Simulation summary

monoclinic HfO<sub>2</sub> (P2<sub>1</sub>/c), -1% isotropic strain within the (001) plane | PBE | unit-cell parameter a 5.089 Å | b 5.138 Å | lattice parameter c 5.369 Å | volumetric mass density 10.09 g/cm³ | ⟨d<sub>NN</sub>⟩ 2.065 Å | shortest Hf–neighbor distance in the first coordination shell 2.029 Å [experiment: HfO2 (P21/c): a = 5.116, b = 5.172, c = 5.295 Å (on the paper's own axes); unstrained HfO2 (monoclinic, P21/c): density 10.3 g/cm³ (powder)]
akimotoite (MgSiO<sub>3</sub>), at p = 2.5 GPa | rigid-ion Morse (force field) | volume 9 Å³ per atom [experiment: MgSiO3 (R-3) at ambient pressure: volume 8.75 Å³/atom (diffraction)]
ZrTiN<sub>2</sub>I<sub>2</sub> (Pmm2) | PET-OMAD-S+D3(BJ) (machine-learned potential) | lowest ω<sub>opt</sub>(Γ) (< 0 if imaginary) 48.05 1/cm
Ir<sub>3</sub>Ni<sub>5</sub>Ge<sub>2</sub>Si<sub>6</sub> (Pm), +1% isotropic strain within the (001) plane | PET-OMat-S (machine-learned potential) | volume 14 Å³ per atom